DFT results

In experiments on Ba2LaRuO6 (P-1), the ordered moment is 1.96 μB (powder, for Ru, neutron diffraction). MS0 predicts that Ba2LaRuO6 in R-3, no. 148 (remark: not the ground state) has a highest spin magnetic moment among all atomic sites of 2.083 Bohr magnetons.
Experiment gives NiWO4 (P2/c) an ordered moment of 2.25 μB (for Ni, by neutron diffraction, on a single crystal). BEEF-vdW predicts that NiWO4 in P2/c (remark: not the ground state) has a highest spin magnetic moment among all atomic sites of 1.577 Bohr magnetons.
r2SCANh predicts that a neutral V_Cs center (next to 7 Au) in Cs4Au3Ag in Pmm2, no. 25 (simulation box of 32 atoms) has a highest spin magnetic moment among all atomic sites of 0.069 Bohr magnetons.
HISS predicts that NdZnAsO in P4/nmm, no. 129 has a highest spin magnetic moment among all atomic sites of 2.875 Bohr magnetons.
r²SCAN predicts that the (110) facet of NiTaO4 in I4_1md, no. 109 (film thickness 4.6 Å) has a highest spin magnetic moment among all atomic sites of 0.918 Bohr magnetons.
In the lab, FeVO4 (P-1) shows an ordered moment of 4.51 μB (for Fe, the largest of three sites, along the ellipse's major axis, at 2 K, by neutron diffraction). r²SCAN predicts that FeVO4 (iron vanadate) in Pnc2, no. 30 (remark: not the ground state) has a highest spin magnetic moment among all atomic sites of 3.994 Bohr magnetons.
r²SCAN gives a neutral H interstitial in Fr2CuF6 in Fm-3m (36-atom cell) a highest spin magnetic moment among all atomic sites of 0.674 Bohr magnetons.
SCAN+rVV10 predicts that a neutral V_H center in SrH2S2 in P-3m1, no. 164 (simulation box of 45 atoms) (remark: doubtful: differences from other cells or methods may come from unequal k-meshes, smearings or other settings) has a highest spin magnetic moment among all atomic sites of 0.501 Bohr magnetons.
r2SCAN+rVV10 gives FrRbMnF6 in F-43m, no. 216 a highest spin magnetic moment among all atomic sites of 2.575 Bohr magnetons.
r²SCAN predicts that a Ga_Mg center (site 2 of 2) in β-magnesium molybdate (25% Ga substitution) (remark: doubtful: differences from other cells or methods may come from unequal k-meshes, smearings or other settings) has a highest spin magnetic moment among all atomic sites of 0.173 Bohr magnetons.
r2SCAN+rVV10 gives Co3B2O6 kotoite (remark: not the ground state) a highest spin magnetic moment among all atomic sites of 2.661 Bohr magnetons.
LDA+U predicts that the (110) facet of Rb2VF2Cl4 in C2/m, no. 12 (film thickness 22.4 Å) has a highest spin magnetic moment among all atomic sites of 1.015 Bohr magnetons.
PBEsol gives La2FeCoO6 in R-3, no. 148 a highest spin magnetic moment among all atomic sites of 3.455 Bohr magnetons.
LDA predicts that a neutral V_Al center (site 3 of 3) in Ga3Al3P4As2 in P3m1, no. 156 (simulation box of 48 atoms) has a highest spin magnetic moment among all atomic sites of 0.180 Bohr magnetons.
SCAN gives In2Ga2ZnCuO8 in Pm, no. 6 a highest spin magnetic moment among all atomic sites of 0.713 Bohr magnetons.
r²SCAN predicts that a Si_B center (site 4 of 5) in In2B5N7 in Cm, no. 8 (sublattice concentration 1/15) has a highest spin magnetic moment among all atomic sites of 0.098 Bohr magnetons.